Calculated properties

We ran r2SCAN meta-GGA on orthorhombic Ga4PAs3 in #38 (biaxially strained by +3% in the (001) plane) and found that its theoretical smallest direct gap is 0.762 eV. When Ga4PAs3 (alloy, F-43m) is measured, the band gap is 1.72 eV (film, photoluminescence). We ran HSE06 hybrid DFT on monoclinic NaOH in P21/m (+3% uniaxial strain along [010], other dimensions held) and found that its theoretical smallest direct gap is 4.750 eV. We ran PBE+D3(BJ) on trigonal BaSb2O6 in #162 and found that its theoretical smallest direct gap is 3.228 eV. When rhombohedral Li8GeO6 in #148 (biaxially strained by -0.8% in the (0001) plane) is calculated with HSE06 hybrid DFT, the theoretical smallest direct gap is 6.119 eV. We ran WC on cubic TiSrO3 (biaxially strained by +2% in the (111) plane) and found that its theoretical smallest direct gap is 1.934 eV. Experiment gives unstrained TiSrO3 (perovskite, Pm-3m) a smallest direct gap of 3.75 eV (ellipsometry). We ran DFT (PBE) on trigonal Ca2NF in #164 and found that its theoretical smallest direct gap is 1.776 eV. We ran DFT (PBEsol) on monoclinic Al6P5As in #8 (cell parameters taken from Ga6P5As) and found that its theoretical smallest direct gap is 1.694 eV. We ran GW (G₀W₀@PBEsol) on trigonal GaIn3Se3S in #156 (biaxially strained by +2.4% in the (0001) plane) and found that its theoretical smallest direct gap is 0.300 eV. When In2GaP2As in Imm2 is calculated with HSE06@PBE, the theoretical smallest direct gap is 0.788 eV. We ran PBEsol+D3 on Mg3Cd4SeTe6 in Cm (+2% biaxial strain in the (001) plane, other dimensions held) and found that its theoretical smallest direct gap is 1.292 eV. When T2-MgAl2C2 in P-3m1 (-0.8% biaxial strain in the (11-20) plane) is calculated with DFT (PBEsol), the theoretical smallest direct gap is 2.873 eV. We ran r2SCAN meta-GGA on YLuTa2O8 in P2 (-2.4% biaxial strain in the (010) plane) and found that its theoretical smallest direct gap is 4.907 eV. When cubic TiAlBaLaO6 in #216 (cell parameters taken from LaPbAlTiO6) is calculated with B3LYP, the theoretical smallest direct gap is 4.761 eV. We ran DFT (PBE) on Sr2HfZrN4 in C2/m (+3% uniaxial strain along [100]) and found that its theoretical smallest direct gap is 0.604 eV. We ran r2SCAN meta-GGA on cubic V2MgO6 in #225 and found that its theoretical smallest direct gap is 0.216 eV. When trigonal AlGaN2 in #156 (-1.5% uniaxial deformation along [0001]) is calculated with HSE06@PBE, the theoretical smallest direct gap is 4.089 eV. We ran r2SCAN meta-GGA on In4Ga2PAs5 in P3m1 (at 3 GPa) and found that its theoretical smallest direct gap is 0.446 eV. We ran GW (G₀W₀@PBE) on zinc-blende AlN and found that its theoretical smallest direct gap is 5.567 eV. As measured, AlN (F-43m) has a smallest direct gap of 5.93 eV (film, spectroscopic ellipsometry). We ran revPBE+D3(BJ) on rhombohedral SnZn2GeO6 in #146 (biaxially strained by +3% in the (10-10) plane) and found that its theoretical smallest direct gap is 0.892 eV. We ran r2SCAN meta-GGA on monoclinic GaAlSc2O6 in #8 and found that its theoretical smallest direct gap is 3.499 eV. When trigonal GeBi4Te7 in #164 (sheared by +4.5% between the [1-100] and [0001] axes) is calculated with PBE0, the theoretical smallest direct gap is 1.256 eV. In the lab, unstrained GeBi4Te7 (P-3m1) shows a band gap of 0.22 eV (0 K). We ran DFT (PBEsol) on monoclinic TiGeO4 in #14 and found that its theoretical smallest direct gap is 1.453 eV. When monoclinic ZrAl2ZnN4 in #6 is calculated with GW (G₀W₀@PBE), the theoretical smallest direct gap is 3.618 eV. When tetragonal TiO2 in #136 (cell parameters taken from SnO2) is calculated with DFT (PBEsol), the theoretical smallest direct gap is 1.492 eV. Experimentally, unstrained TiO2 (anatase, I41/amd) has a smallest direct gap of 3.5 eV. We ran GW (G₀W₀@PBE) on trigonal In4TeSe2S in #156 and found that its theoretical smallest direct gap is 0.717 eV. When Ca3CdO4 in Cmmm (-0.5% uniaxial strain along [100]) is calculated with GW (G₀W₀@PBEsol), the theoretical smallest direct gap is 4.469 eV. When MgO is calculated with r2SCAN meta-GGA, the theoretical smallest direct gap is 5.685 eV. When it is measured, the band gap is 8.0 eV (NaCl type). When fluorite-type MgF2 is calculated with HSE06 hybrid DFT, the theoretical smallest direct gap is 9.306 eV. Measurements on MgF2 (P42/mnm) find a band gap of 12.4 eV (reflectance). We ran rSCAN on rhombohedral ZrSiC2 in #160 (-0.8% uniaxial deformation along [0001]) and found that its theoretical smallest direct gap is 1.290 eV. When LiF is calculated with GW (G₀W₀@PBE), the theoretical smallest direct gap is 13.14 eV. In experiments on it, the band gap is 13.6 eV (NaCl structure). We ran DFT (PBE) on α-Ga2O3 in #167 and found that its theoretical smallest direct gap is 2.575 eV. Experimentally, Ga2O3 (R-3c) has a smallest direct gap of 5.32 eV (corundum). When tetragonal GaInRb2Se4 in #121 is calculated with DFT-LDA, the theoretical smallest direct gap is 1.860 eV.